How well do first-principles methods describe Tb10B2Br15 (P-1)?

Volume: calculated: r²SCAN+rVV10 27.98 Å³/atom | measured: 28.30 Å³/atom (diffraction)